DFT results

* O8SnV3 [P2], +2.25% biaxial strain in the (100) plane: r2SCAN unit cell dimension a 4.429 Å, b lattice parameter 5.633 Å, unit-cell edge length c 5.049 Å, mass density 5.267 g/cm^3, mean NN distance 1.873 Å, shortest V–neighbor distance in the first coordination shell 1.821 Å
* IrMn [P4/mmm], +0.5% biaxial strain in the (001) plane: PBEsol unit cell dimension a 2.674 Å, unit-cell edge length c 3.565 Å, mass density 16.11 g/cm^3, mean NN distance 2.598 Å, shortest Mn–neighbor distance in the first coordination shell 2.598 Å, maximum first-shell Mn–neighbour separation r_max 2.674 Å; vs measured: unstrained IrMn (P4/mmm): a = 2.726, c = 3.643 Å (diffraction)
* zeta-FeZn13, -1.2% biaxial strain in the (001) plane: r2SCAN unit cell dimension a 10.48 Å, b lattice parameter 7.395 Å, unit-cell edge length c 5.044 Å, mass density 7.833 g/cm^3, mean NN distance 2.531 Å, shortest Zn–neighbor distance in the first coordination shell 2.522 Å; vs measured: FeZn13 (C2/m): a = 13.408, b = 7.605, c = 5.074 Å (X-ray diffraction, on the paper's own axes); unstrained FeZn13 (monoclinic, C2/m): density = 7.18 g/cm³
* anhydrous copper nitroprusside (C5CuFeN6O), +0.8% biaxial strain in the (110) plane: r2SCAN unit cell dimension a 7.106 Å, unit-cell edge length c 10.98 Å, mass density 1.675 g/cm^3, mean NN distance 1.249 Å, shortest Fe–neighbor distance in the first coordination shell 1.650 Å, maximum first-shell Fe–neighbour separation r_max 1.650 Å
* In4CuO7 [C2/m]: r2SCAN unit cell dimension a 11.71 Å, b lattice parameter 3.686 Å, unit-cell edge length c 9.279 Å, mass density 6.460 g/cm^3, mean NN distance 2.023 Å, β angle of the conventional unit cell 125.5 deg
* FeB4 [Pnnm], -1.5% biaxial strain in the (001) plane: r2SCAN unit cell dimension a 4.447 Å, b lattice parameter 5.175 Å, unit-cell edge length c 3.028 Å, mass density 4.722 g/cm^3, mean NN distance 1.735 Å, shortest B–neighbor distance in the first coordination shell 1.677 Å; vs measured: FeB4 (orthorhombic Pnnm): a = 4.579, b = 5.298, c = 2.999 Å (single crystal X-ray diffraction, on the paper's own axes)
* ordered Zr0.5Ti0.5SeTe [P3m1], at 4.5 GPa: r2SCAN+D3(BJ) unit cell dimension a 3.681 Å, unit-cell edge length c 12.12 Å, mass density 6.446 g/cm^3, mean NN distance 2.657 Å, shortest Ti–neighbor distance in the first coordination shell 2.526 Å, maximum first-shell Ti–neighbour separation r_max 2.758 Å
* Ti6In2N [P-3m1]: r2SCAN unit cell dimension a 5.932 Å, unit-cell edge length c 4.793 Å, mass density 6.035 g/cm^3, mean NN distance 2.274 Å, shortest Ti–neighbor distance in the first coordination shell 2.080 Å, maximum first-shell Ti–neighbour separation r_max 2.080 Å
* F2O6P2Zr [P-3m1]: r2SCAN+D3(BJ) unit cell dimension a 5.460 Å, mass density 3.241 g/cm^3, mean NN distance 1.564 Å
* NbW2AgAl5 [C2], +1% biaxial strain in the (100) plane: r2SCAN unit cell dimension a 4.452 Å, b lattice parameter 9.954 Å, unit-cell edge length c 6.935 Å, mass density 8.071 g/cm^3, mean NN distance 2.633 Å, shortest Ag–neighbor distance in the first coordination shell 2.471 Å
* AsCrMg2O6 [Cmcm]: PBE+U unit cell dimension a 8.057 Å, b lattice parameter 12.49 Å, unit-cell edge length c 5.386 Å
* Ce2Cl2Ge [P-3m1], at 2 GPa: rev-vdW-DF2 unit cell dimension a 4.196 Å, unit-cell edge length c 8.600 Å, mass density 5.367 g/cm^3, mean NN distance 2.866 Å, shortest Ge–neighbor distance in the first coordination shell 2.941 Å, maximum first-shell Ge–neighbour separation r_max 2.941 Å
* Ni3Cu2Zn3 [Immm], +3% biaxial strain in the (001) plane: r2SCAN unit cell dimension a 2.856 Å, b lattice parameter 4.201 Å, unit-cell edge length c 16.11 Å, mass density 8.578 g/cm^3, mean NN distance 2.464 Å, shortest Ni–neighbor distance in the first coordination shell 2.443 Å
* MnFeCo2Ni4 [Pmm2]: r2SCAN unit cell dimension a 3.512 Å, b lattice parameter 3.567 Å, unit-cell edge length c 7.075 Å, mass density 8.682 g/cm^3, mean NN distance 2.477 Å, shortest Mn–neighbor distance in the first coordination shell 2.503 Å
* Cr2HfN5Ti2 [R3m], -2.4% biaxial strain in the (10-10) plane: r2SCAN unit cell dimension a 3.058 Å, unit-cell edge length c 35.41 Å, mass density 7.945 g/cm^3, mean NN distance 2.078 Å, shortest Cr–neighbor distance in the first coordination shell 2.035 Å, maximum first-shell Cr–neighbour separation r_max 2.125 Å
* Au10PdW2Zn3 [Amm2], -1.5% biaxial strain in the (001) plane: r2SCAN unit cell dimension a 5.841 Å, b lattice parameter 7.531 Å, unit-cell edge length c 11.91 Å, mass density 16.74 g/cm^3, mean NN distance 2.758 Å, shortest Au–neighbor distance in the first coordination shell 2.733 Å
* GeH4 (germane) [C2/c]: rev-vdW-DF2 (remark: doubtful) unit cell dimension a 6.796 Å, b lattice parameter 8.233 Å
* Na2CuSbS4 [Fmm2]: r2SCAN unit cell dimension a 7.732 Å, b lattice parameter 7.740 Å, unit-cell edge length c 12.98 Å, mass density 3.075 g/cm^3, mean NN distance 2.432 Å
* Ti5MoRh4 [P4/mmm]: r2SCAN unit cell dimension a 3.131 Å, unit-cell edge length c 15.22 Å, mass density 8.310 g/cm^3, mean NN distance 2.659 Å
* β-SnSe [Cmcm], -1% uniaxial strain along [001]: r2SCAN+rVV10 unit cell dimension a 4.272 Å, b lattice parameter 11.81 Å, unit-cell edge length c 4.191 Å, mass density 6.209 g/cm^3, mean NN distance 2.708 Å, shortest Se–neighbor distance in the first coordination shell 2.708 Å; vs measured: unstrained SnSe (orthorhombic, Pnma): density = 6.18 g/cm³
* NaSrRhF6 [P312], +0.8% biaxial strain in the (0001) plane: HSE06 unit cell dimension a 5.590 Å, unit-cell edge length c 5.107 Å, mass density 3.935 g/cm^3, mean NN distance 2.067 Å, shortest Rh–neighbor distance in the first coordination shell 1.982 Å, maximum first-shell Rh–neighbour separation r_max 1.982 Å
* wurtzite-derived N3PZn2: HSE06 unit cell dimension a 9.361 Å, b lattice parameter 5.464 Å, unit-cell edge length c 4.921 Å, mass density 5.377 g/cm^3, mean NN distance 1.755 Å, shortest P–neighbor distance in the first coordination shell 1.607 Å; vs measured: a = 9.378, b = 5.477, c = 4.924 Å (powder X-ray diffraction, on the paper's own axes)
* L21 AlCo2Ta: PBEsol unit cell dimension a 5.887 Å, mass density 10.61 g/cm^3, mean NN distance 2.549 Å, shortest Co–neighbor distance in the first coordination shell 2.549 Å, maximum first-shell Co–neighbour separation r_max 2.549 Å; vs measured: a = 5.93 Å (298 K)
* C3I3N3 [R-3c], at 4.5 GPa: HSE06+D3 unit cell dimension a 7.540 Å, unit-cell edge length c 20.02 Å, mass density 4.637 g/cm^3, mean NN distance 1.571 Å, shortest C–neighbor distance in the first coordination shell 1.325 Å, maximum first-shell C–neighbour separation r_max 1.325 Å